In the lab, BaTiO3 (P4mm) at ambient pressure shows a volume of 12.86 Å³/atom (diffraction). We ran optB88-vdW on tetragonal perovskite BaTiO<sub>3</sub> (P = 8 GPa) and found that its average volume per atom is 12.6 Å3/atom.
When Hf3Si3N8 in R3 is calculated with PET-OMat-S (machine-learned potential), the C44 is 85.25 GPa, the ν<sub>VRH</sub> is 0.295, the longitudinal wave velocity of the polycrystalline aggregate is 6.025 km s⁻¹, the polycrystalline transverse sound velocity is 3.249 km s⁻¹ and the Debye temperature derived from elastic moduli is 473.6 K.
When HfZrS<sub>4</sub> in #164 is calculated with DFT-PBEsol, the computed VBM–CBM gap is 0.80 eV.
We ran LDA (VWN) on Sn2Ge2SSe3 in Pm (+5.4% shear strain between [010] and [001]) and found that its computed VBM–CBM gap is 0.54 eV.
We ran SCAN on WMoSe2Te2 in P-6m2 (remark: doubtful: it includes the strain energy of another functional's geometry) and found that its formation energy from the elements is -0.32 eV per atom.
When CuScGaC<sub>2</sub> in #115 is calculated with DFT (LDA), the average volume per atom is 12.7 Å3/atom.
When Si<sub>3</sub>C<sub>2</sub>Ge in #156 is calculated with TPSS, the density of states within about 0.4 eV of the Fermi energy is 0.221 states/eV per atom.
We ran HSE06@PBE on MgCdGe<sub>2</sub>O<sub>4</sub> in #99 and found that its computed minimum direct band gap is 1.881 eV.
When Ge<sub>2</sub>Y<sub>2</sub>Te<sub>5</sub> in #164 is calculated with DFT-PBEsol, the average electron effective mass is 0.17 m_e.
We ran DFT (r2SCAN) on GeZrO<sub>3</sub> in #38 and found that its average volume per atom is 14.2 Å3/atom.
When AgCuS2 in P21/c (+1.2% biaxial strain in the (001) plane) is calculated with DFT-PBE, the average volume per atom is 20.1 Å3/atom.
When a freestanding sheet of CdSeMoO<sub>6</sub> (isotropic in-plane strain of +3%) is calculated with HSE06@PBE, the electron affinity is 4.77 eV.
When Sr<sub>2</sub>SbPO<sub>6</sub> in #225 is calculated with DFT-PBE, the formation energy from the elements is -2.06 eV per atom.
We ran DFT-PBEsol on Pt2Bi3Sb in P21 and found that its mean bond length between the Sb site and its 4 nearest neighbours is 2.751 Å.
When Ge<sub>3</sub>C in #186 is calculated with DFT-PBE (remark: without LO-TO splitting), the highest Γ-point phonon frequency is 619 1/cm.
When Al<sub>3</sub>N<sub>2</sub>As in #156 is calculated with DFT-PBE, the density of states within about 0.2 eV of the Fermi energy is 0.175 states/eV per atom.
When PdSb2 in Pa-3 is calculated with MACE-MPA-0 (machine-learned potential), the frequency of the lowest Γ-point optical mode (negative values denote imaginary frequencies) is 54.72 1/cm.
We ran PBE+U on LiPdFeF<sub>6</sub> in #163 and found that its total magnetic moment per atom is 0.33 μ_B/atom.
We ran DFT-PBE on PbSi<sub>3</sub>C<sub>2</sub>Ge<sub>2</sub> in #8 and found that its average volume per atom is 17.3 Å3/atom.
We ran SevenNet-l3i5+D3(BJ) (machine-learned potential) on InCuGa<sub>2</sub>O<sub>4</sub> in #187 (+3.38% shear deformation between [0001] and [11-20]) and found that its energy relative to the unstrained structure is 0.866 meV per atom and its shear stress σ<sub>s</sub> is 0.685 GPa.
We ran DFT-PBEsol on CoAl<sub>7</sub> in #47 (biaxial ε<sub>∥</sub> = +0.5%, (001) plane) and found that its cell length a is 2.819 Å, its cell parameter along the b axis is 3.811 Å, its unit cell dimension c is 11.03 Å, its mass density is 3.471 g/cm3, its mean nearest-neighbor separation is 2.629 Å and its smallest first-neighbour distance of aluminum is 2.464 Å.
In the lab, Ru (hexagonal, P63/mmc) shows a density of 12.41 g/cm³ (293 K). When Ru in Fm-3m is calculated with DFT-PBEsol, the mass density is 12.55 g/cm3, the mean nearest-neighbor separation is 2.665 Å, the cell length a is 3.768 Å and the mean bond length between the Ru site and its 12 nearest neighbours is 2.665 Å.
We ran DFT-PBE on Rh<sub>3</sub>Cu<sub>3</sub>In<sub>2</sub> in #166 and found that its density of states within about 0.2 eV of the Fermi energy is 0.721 states/eV per atom.
Experiment gives Si0.5Ge0.5 (diamond-type random alloy, Fd-3m) a highest zone-centre phonon of 490 cm⁻¹ (film, 300 K, Raman scattering). We ran GFN1-xTB (tight binding) on SiGe in #51 (biaxial ε<sub>∥</sub> = +1%, (010) plane) (remark: without LO-TO splitting) and found that its highest Γ-point phonon frequency is 417 1/cm.
As measured, SiO2 (P41212) has an electronic permittivity of 2.21 (in the basal plane), a refractive index of 1.48 (cristobalite, average index) and a size of the birefringence of 0.003 (β-cristobalite (low), at 589 nm). When low cristobalite (SiO<sub>2</sub>) is calculated with DFT-PBE, the frequency of the lowest Γ-point optical mode (negative values denote imaginary frequencies) is 38.74 1/cm, the mean high-frequency relative permittivity is 2.220, the orientationally averaged refractive index in the long-wavelength limit is 1.490 and the birefringence Δn (n<sub>e</sub> − n<sub>o</sub>) is -0.003.
We ran DFT-PBE on MgNiO<sub>2</sub> in #166 (remark: doubtful) and found that its computed VBM–CBM gap is 1.19 eV.
When Ca<sub>2</sub>Cr<sub>6</sub>P<sub>5</sub> in #139 is calculated with DFT-PBE, the total magnetic moment per atom is 0.00 μ_B/atom.
When Al<sub>3</sub>AsSb<sub>2</sub> in #156 (+4.5% shear deformation between [0001] and [1-100]) is calculated with HSE06@PBE, the computed minimum direct band gap is 0.983 eV.
In experiments on unstrained SiC (15R, R3m), the static permittivity is 9.66 (in the basal plane, 300 K). When 15R-SiC (biaxial ε<sub>∥</sub> = -1.2%, (0001) plane) is calculated with DFT-PBEsol, the static relative permittivity is 10.5.
When ZnGeO<sub>2</sub> in #129 is calculated with MACE-MPA-0 (machine-learned potential), the average volume per atom is 14.8 Å3/atom.
We ran DFT-PBE on Mn<sub>3</sub>Co<sub>3</sub>S<sub>8</sub> in #166 (biaxial ε<sub>∥</sub> = +2.4%, (0001) plane) and found that its total magnetic moment per atom is 0.44 μ_B/atom.
We ran DFT-PBE on MgZn5O6 in Cm and found that its average electron effective mass is 0.18 m_e.